Simulation summary

Crystal, Symmetry, Case, Theory, Remark, Result, observed
NaSbCrO4, P4_322, -, DFT-r2SCAN, -, magnetization M 0.00 μB per atom, -
Zn3CdMg2Te6, P3m1, -, PET-MAD-S 1.6 (machine-learned potential), -, G_VRH 17.26 GPa; VRH-averaged elastic modulus E 45.30 GPa; C11 67.54 GPa; C12 27.33 GPa; C13 24.43 GPa; C33 75.37 GPa, -
CuSbTe2, R3m, -, DFT-PBE, -, length of lattice vector a 4.419 Å; c 23.13 Å; ρ 5.611 g/cm³; nearest-neighbor distance averaged over all atoms 2.709 Å, -
SnS2, -, sheet, DFT-r2SCAN, without LO-TO splitting, highest Γ-point phonon frequency 360 cm-1, -
TaHfGeO6, Imm2, -, DFT-PBEsol, -, electronic DOS in a window of about ±0.2 eV centered on the Fermi energy 0.094 states/eV per atom, -
cuprite (Cu2O), -, -, rev-vdW-DF2, -, Poisson's ratio from the Hill-averaged bulk and shear moduli 0.470, "Poisson's ratio 0.453 (Cu2O type, 293 K, Hill average from single-crystal elastic constants, ultrasonic pulse)"
NiCr2O4, Fd-3m, -, DFT-PBEsol, -, electronic DOS in a window of about ±0.4 eV centered on the Fermi energy 0.516 states/eV per atom; spin polarization near the Fermi level 97.55 %; largest on-site spin moment 2.245 μ_B, "NiCr2O4 (Fddd): ordered moment 1.83 μB (for Ni, 2 K, neutron powder diffraction)"
AlSe, -, two-dimensional crystal, DFT (LDA), -, reciprocal of the direction-averaged inverse hole effective mass 2.385 mₑ, -
Li3VTe4, Pm-3m, -, DFT-PBE, -, electronic DOS in a window of about ±0.2 eV centered on the Fermi energy 0.911 states/eV per atom; spin polarization near the Fermi level 77.63 %; largest on-site spin moment 4.121 μ_B, -
NiAs-type BiNi, P6_3/mmc, -1% uniaxial strain along [0001], r2SCAN+SOC, -, average volume per atom 19.2 Å³ per atom, -
AlFeO3, R32, at 2 GPa, rigid-ion Morse (force field), -, average volume per atom 8.8 Å³ per atom, "AlFeO3 (Pna21) at ambient pressure: volume 9.82 Å³/atom (30 K, diffraction)"
TaLaP2F2, R-3m, -, DFT-PBE, -, ρ 6.030 g/cm³; nearest-neighbor distance averaged over all atoms 2.436 Å; length of lattice vector a 4.006 Å; c 24.95 Å; mean distance d_avg of the 6 nearest atoms from the F site 2.314 Å, -
Ga2PdLi, Pm-3m, -, SevenNet-l3i5 (machine-learned potential), -, E_f -0.49 eV per atom, -
ZnSr2N2, I4/mmm, -, HSE06@PBE, -, calculated minimum direct band gap 1.764 eV, -
zinc-blende SiGe, F-43m, -, PET-OMat-S (machine-learned potential), -, G_VRH 53.15 GPa; VRH-averaged elastic modulus E 128.1 GPa; C11 124.9 GPa; C12 46.12 GPa; C44 64.95 GPa, -
ZrHf2Lu, Pmm2, -, PBEsol+U, -, average volume per atom 22.9 Å³ per atom, -
ZrHfN2, P-6m2, P-6m2 order with 50% unlike pairs, DFT-PBE, -, electronic DOS in a window of about ±0.4 eV centered on the Fermi energy 0.243 states/eV per atom, -
14H-SiC, -, -, GLLB-SC, -, calculated band gap E_g 3.11 eV, SiC (phase not stated): band gap 3.26 eV
Mo2Ti5C3N4, Cm, +1.5% biaxial strain in the (001) plane, DFT-PBEsol, -, average volume per atom 9.8 Å³ per atom, -
PbSnCl6, R3, -, PBE+D3, without LO-TO splitting, highest Γ-point phonon frequency 277 cm-1, -
Sn5C4Ge, R3m, -, rev-vdW-DF2, doubtful, electronic DOS in a window of about ±0.2 eV centered on the Fermi energy 0.162 states/eV per atom, -
wurtzite CdS, P63mc, +1.6% biaxial strain in the (0001) plane, SevenNet-0 (machine-learned potential), -, average volume per atom 26.7 Å³ per atom, unstrained CdS (P63mc): volume 25.12 Å³/atom (diffraction)
TeSe, P3_221, +0.8% biaxial strain in the (0001) plane, PBE+D3(BJ), -, frequency of the lowest Γ-point optical mode (negative values denote imaginary frequencies) 41.25 cm-1, -
ReMoTe4, Cm, -, MACE-MPA-0 (machine-learned potential), doubtful: it includes the strain energy of another functional's geometry, E_f -0.12 eV per atom, -